Computed values

- SnVAsO6 in P312: HSE (remark: not the ground state) isotropic shear modulus μ (Hill approximation) 113.3 GPa, VRH Young's modulus 291.1 GPa, second-order elastic constant C11 394.0 GPa, second-order elastic constant C12 180.5 GPa, second-order elastic constant C13 147.0 GPa, second-order elastic constant C33 308.4 GPa
- hexagonal Mg3Rh2CuIn3 in P-62m: HSE computed bandgap energy 0.00 eV
- orthorhombic ordered Zr0.75Hf0.25N in Pmm2: AM05 V/N 11.6 Å³/atom
- orthorhombic In2Al2As3Bi in Amm2: HSE (remark: doubtful: it includes the strain energy of another functional's geometry) formation energy per atom -0.33 eV atom⁻¹
- IrPt2 in Immm: optB86b-vdW N(E) within ~0.2 eV of EF 1.706 states/eV per atom, avg. Fermi velocity vF 3.604 10⁵ m/s
- GeSi3 in I-42d, -3% uniaxial strain along [100]: Tersoff (force field) (remark: without LO-TO splitting) top zone-centre optical mode 531 cm^-1 [experiment: Si0.75Ge0.25 (diamond-type random alloy, Fd-3m): highest zone-centre phonon 502 cm⁻¹ (film, 300 K, Raman scattering)]
- tetragonal Li2CdSnS4 in I-42m, -1.5% biaxial strain in the (001) plane: r²SCAN lowest q = 0 optical phonon frequency ν_opt (minus sign if imaginary) 72.22 cm^-1, mean electronic dielectric constant ε∞ 4.665, directionally averaged long-wavelength refractive index 2.160, extraordinary minus ordinary refractive index -0.077
- tetragonal BaCdPt2Ga in I-4m2: GGA-PBEsol (remark: doubtful: it relaxed to a cell whose proportions differ from the given one's by over 8%) N(E) within ~0.2 eV of EF 0.477 states/eV per atom, isotropic shear modulus μ (Hill approximation) 19.93 GPa, VRH Young's modulus 55.64 GPa, second-order elastic constant C11 107.0 GPa, second-order elastic constant C12 67.00 GPa, second-order elastic constant C13 85.76 GPa
- hexagonal Ta2P in P-62m: revTPSS V/N 15.3 Å³/atom
- SrCa2PbTe3Se in Pm: r²SCAN V/N 33.0 Å³/atom
- LaRu2Si2B in P4/mmm, on the lattice of LaRu2Al2B: GGA-PBEsol electrical resistivity at 300 K 36.8 micro-ohm cm
- B33 HfPt in Cmcm: r²SCAN N(E) within ~0.2 eV of EF 0.440 states/eV per atom, avg. Fermi velocity vF 4.536 10⁵ m/s, unscreened plasma energy averaged over polarisation directions 4.042 eV, ρ0λ averaged over transport directions 17.36 10⁻¹⁶ Ω m²